{"compound": "Ti4InC2", "space_group": "Cmcm", "system": "(001) surface", "method": "r2SCAN meta-GGA", "surface formation energy [J/m2]": 1.74}
{"compound": "SiTe2", "space_group": "I-42d", "system": "(1 0 0)-oriented surface", "method": "r²SCAN+rVV10", "remark": "may be polar", "surface formation energy [J/m2]": 0.57}
{"compound": "Ge3O8Sr2", "space_group": "C2/m", "method": "r2SCAN meta-GGA", "magnetic moment per atom [μB per atom]": 0.00}
{"compound": "Mn3Si2V3", "space_group": "R3m", "system": "(01-18)-oriented surface", "method": "r2SCAN meta-GGA", "surface formation energy [J/m2]": 2.20}
{"compound": "Ni3Si", "space_group": "P6_3/mmc", "method": "r2SCAN meta-GGA", "heat of formation [eV/atom]": -0.41, "lab value": "Ni3Si (Pm-3m): formation enthalpy -35.5 kcal/mol (298 K)"}
{"compound": "Li4Mn3O8", "space_group": "C2/m", "method": "r²SCAN+U", "heat of formation [eV/atom]": -2.08}
{"compound": "LaNi4Zn8", "space_group": "I4/mmm", "method": "r2SCAN meta-GGA", "bulk modulus [GPa]": 117}
{"compound": "Cd3SeS2", "space_group": "Fdd2", "method": "r²SCAN+rVV10", "r2SCAN phonon thermal conductivity in the a direction at room temperature from Boltzmann transport theory [W/(m K)]": 4.29, "κ_lat,b (300 K, BTE, r2SCAN) [W/(m K)]": 4.08, "κL,c(300 K) from DFT (r2SCAN) + phonon BTE [W/(m K)]": 4.43, "phonon mean free path at 50% cumulative lattice thermal conductivity at room temperature (BTE, r2SCAN) [nm]": 120.2, "directionally averaged lattice thermal conductivity κl at room temperature for a monoisotopic composition (Peierls–Boltzmann equation, r2SCAN) [W/(m K)]": 4.32, "Γ_4ph/Γ_total of heat-carrying phonons at room temperature (r2SCAN, BTE) [%]": 32.1}
{"compound": "InNOZn", "space_group": "Pca2_1", "method": "Boltzmann equation in r²SCAN", "coherence fraction κC/(κP + κC) at room temperature from r2SCAN BTE calculations [%]": 1.07, "ratio of κL in the most conductive direction to that in the least conductive at room temperature (Boltzmann transport, r²SCAN)": 1.20, "300 K lattice thermal conductivity (LTC) in the lowest-κ direction from r2SCAN Boltzmann transport calculations [W/(m K)]": 22.83, "average phonon linewidth-to-frequency ratio at room temperature from the Boltzmann transport equation with r2SCAN [%]": 0.80, "r²SCAN-calculated mean κph at room temperature [W/(m K)]": 25.0}
{"compound": "Be2MgTe3", "space_group": "Cc", "method": "HSE06 hybrid DFT", "calculated smallest direct gap [eV]": 3.10, "calculated band-gap energy (incl. SOC) [eV]": 2.47}
{"compound": "As2Ba", "space_group": "Pc", "system": "(0 0 1)-oriented surface", "method": "r²SCAN+rVV10", "remark": "may be polar", "surface formation energy [J/m2]": 0.65}
{"compound": "Sn4SeS3", "space_group": "P-1", "method": "DD-r²SCANH with spin-orbit coupling", "calculated band gap [eV]": 1.15, "lab value": "SnS0.75Se0.25 (alloy, orthorhombic, Pnma): smallest direct gap 1.2 eV (film, UV-Vis transmission)"}
{"compound": "orthorhombic Ge5Y3", "method": "r²SCAN, from the optical spectrum", "plasma frequency ωp of the free electrons [eV]": 2.66}
{"compound": "Y4HfN5", "space_group": "I4", "method": "r2SCAN meta-GGA", "heat of formation [eV/atom]": -1.97}
{"compound": "CuP3Si2", "space_group": "Cc", "method": "r²SCAN+rVV10", "bulk modulus [GPa]": 108}
{"compound": "Al2Te6Zn3", "space_group": "C2", "method": "r²SCAN+rVV10", "bulk modulus [GPa]": 42}
{"compound": "Si3Y4", "space_group": "I-43d", "method": "r2SCAN meta-GGA", "mass per unit volume [g/cm3]": 4.30, "energy relative to competing phases [meV per atom]": 6, "E_coh [eV/atom]": 5.18, "density of states at the Fermi energy [per eV per atom]": 0.07}
{"compound": "Ba2Cu2S5Zr", "space_group": "C2/m", "method": "r2SCAN meta-GGA", "modulus of elasticity in shear [GPa]": 34, "Young's modulus E [GPa]": 86}
{"compound": "AlGe5LuMn6", "space_group": "P-6m2", "system": "(0001)-oriented surface", "method": "r2SCAN meta-GGA", "work function φ [eV]": 4.84}
{"compound": "CuGaTeS", "space_group": "I212121", "system": "(110) surface", "method": "r²SCAN+rVV10", "surface formation energy [J/m2]": 0.51}
{"compound": "O4Ti2V", "space_group": "Fdd2", "method": "Boltzmann equation in r²SCAN+U", "κC/(κP + κC) at room temperature (r2SCAN+U phonon BTE) [%]": 4.48, "mean fractional linewidth ⟨Γ/ω⟩ at room temperature from the r2SCAN+U phonon Boltzmann equation [%]": 1.33}
{"compound": "ClSb2Te", "space_group": "R-3m", "method": "HSE06 hybrid DFT", "calculated smallest direct gap [eV]": 0.15}
{"compound": "OSeSrZn", "space_group": "P6_3mc", "system": "temperature: 300", "method": "Boltzmann equation in PET-MAD, on a structure that the potential relaxed and DFT didn't", "average lattice thermal conductivity at room temperature from the Boltzmann transport equation with a machine-learned potential [W/(m K)]": 5.13, "κL along the highest-κL direction (BTE, MLIP, 300 K) [W/(m K)]": 5.94, "smallest principal value of the MLIP-based BTE lattice thermal conductivity tensor at room temperature [W/(m K)]": 3.50, "ratio of largest to smallest principal lattice thermal conductivity at room temperature from the phonon Boltzmann equation with a machine-learnt potential": 1.70, "κL,avg (300 K, isotopically pure, BTE, MLIP) [W/(m K)]": 5.23, "mean relative phonon linewidth at room temperature (BTE, machine-learning potential) [%]": 1.32}
{"compound": "BaO6Sb2", "space_group": "P-31m", "system": "temperature: 300", "method": "Boltzmann equation in the hybrid HSE06", "orientationally averaged κph at room temperature from the BTE with HSE06 force constants [W/(m K)]": 8.53, "lowest directional lattice thermal conductivity at room temperature from the Boltzmann transport equation with HSE06 [W/(m K)]": 3.85, "max/min LTC anisotropy at room temperature (DFT-HSE06 + BTE)": 2.82, "HSE06-BTE average phonon linewidth normalized by frequency at room temperature [%]": 0.90, "fractional contribution of the wave-like channel to κph at room temperature (BTE, HSE06 force constants) [%]": 2.28}
{"compound": "B4MoTi3", "space_group": "Pm", "system": "(1 0 0)-oriented surface", "method": "r2SCAN meta-GGA", "surface formation energy [J/m2]": 3.52}
{"compound": "La3Pd5", "space_group": "P-62m", "system": "treated as non-magnetic", "method": "r2SCAN meta-GGA", "mass per unit volume [g/cm3]": 8.75, "E_coh [eV/atom]": 4.91, "density of states at the Fermi energy [per eV per atom]": 0.394}
{"compound": "Al2O7Si2", "space_group": "C2/c", "method": "r²SCAN+U", "cell volume per atom [Å³ per atom]": 10.5}
{"compound": "B2 PtTi", "space_group": "Pm-3m", "method": "r2SCAN meta-GGA", "cell volume per atom [Å³ per atom]": 15.8, "lab value": "volume 16.26 Å³/atom (diffraction)"}
{"compound": "Al3CaNdO7", "space_group": "Cmm2", "method": "r²SCAN, quasi-harmonic to first order", "mean linear thermal expansion coefficient at room temperature from r2SCAN [ppm/K]": 7.5, "r²SCAN mean coefficient of linear thermal expansion (CLTE) between 300 and 1000 K [ppm/K]": 8.9, "average Grüneisen parameter at room temperature (r2SCAN)": 1.17, "r2SCAN thermal pressure coefficient at room temperature [MPa/K]": 2.65}
{"compound": "O4WZn2", "space_group": "C2/c", "method": "AMSET without the carriers' screening of phonons (r²SCAN's bands fitted to HSE06's, with spin-orbit coupling)", "μe (AMSET, 900 K) [cm² V⁻¹ s⁻¹]": 1, "AMSET-calculated power factor (PF) at 900 K, maximised over electron concentration [μW/(cm K²)]": 3.5, "n-type Seebeck coefficient S (10¹⁹ cm⁻³, 900 K, AMSET) [μV/K]": -559, "maximum n-type thermoelectric figure of merit at 900 K for an assumed κL": 0.29, "electron drift mobility along the second-best axis at T = 900 K from AMSET [cm² V⁻¹ s⁻¹]": 1, "Fröhlich scattering rate for electrons in the pristine material at 900 K [per ps]": 805.4}
{"compound": "MgCoZn", "space_group": "P-4m2", "method": "r2SCAN meta-GGA", "mass per unit volume [g/cm3]": 5.65, "energy relative to competing phases [meV per atom]": 15, "E_coh [eV/atom]": 2.70, "density of states at the Fermi energy [per eV per atom]": 0.51}
{"compound": "GdZnAl", "space_group": "P63/mmc", "method": "Meep, on r²SCAN", "extinction ratio of the wire-grid polariser at a wavelength of 365 nm [dB]": 27.4, "TM transmittance of the wire-grid polarizer at 365 nm [%]": 65}